DFT results

ordered Sc0.5In0.5N in R3m, +1.5% uniaxial strain along [11-20] | GGA-PBEsol | bulk modulus K: 139 GPa
ordered SnSb0.5As0.5 in P4/mmm | GGA-PBEsol | theoretical density: 6.962 g/cm3 | ⟨dNN⟩: 2.954 Å | mean separation ⟨d⟩ between arsenic and its 6 closest neighbors: 2.958 Å | mean separation ⟨d⟩ between antimony and its 6 closest neighbors: 2.958 Å
LiAlO2 in I41/amd | GGA-PBEsol | heat of formation: -2.80 eV/atom [expt.: LiAlO2 (phase not stated): formation enthalpy -284.5 kcal/mol]
B2 MgAu, -2.4% uniaxial strain along [001] | PET-OMat-S (machine-learned potential) | volume per atom: 17.9 Å3/atom [expt.: unstrained MgAu (Pm-3m): volume 17.48 Å³/atom (diffraction)]
Nb3Ni in Pm-3m | GGA-PBEsol | density of states within about 0.2 eV of the Fermi energy: 1.384 states/eV per atom | ⟨vF⟩: 3.565 10⁵ m/s
La4AsP3 in Pm-3m | PET-OMAD-S (machine-learned potential) | heat of formation: -1.40 eV/atom
diamond cubic Sn, at 4 GPa | LDA | volume per atom: 31.8 Å3/atom [expt.: Sn (Fd-3m) at ambient pressure: volume 34.19 Å³/atom (diffraction)]
ordered Mg0.5Zn0.5Te in P-4m2, -4.5% biaxial strain in the (001) plane, other dimensions held | GGA-PBEsol | energy difference ΔE with respect to the unstrained lattice: 41.96 meV/atom | avg. in-plane stress (+ = tension): -5.108 GPa
tetragonal rutile SnO2 | GGA-PBEsol | C33: 406.2 GPa | C44: 89.63 GPa | Voigt-Reuss-Hill Poisson ratio ν_VRH: 0.301 [expt.: C33 449.6 GPa (cassiterite (rutile structure), 298 K), C44 103.1 GPa (single crystal, 300 K), Poisson's ratio 0.29 (single crystal, Voigt-Reuss-Hill average of ultrasonic elastic constants)]
ordered Mg0.5Zn0.5O in P4/mmm | r2SCAN+rVV10 (remark: doubtful: it includes the strain energy of another functional's geometry) | enthalpy of mixing ΔH_mix from the Fm-3m end members MgO and ZnO: -2.577 meV/atom
InB3N4 in P-43m | GFN1-xTB (tight binding) | C44: 142.7 GPa | Voigt-Reuss-Hill Poisson ratio ν_VRH: 0.287 | empirical-model Hv: 18.65 GPa | polycrystalline longitudinal sound velocity: 8.970 km/s | transverse acoustic velocity vT in polycrystalline form: 4.901 km/s | Debye temperature from elastic constants: 806.8 K
γ-MoC in P-6m2, at 20 GPa | r²SCAN | room-temperature resistivity: 6.7 μΩ-cm [expt.: MoC (hexagonal) at ambient pressure: resistivity 50 μΩ cm]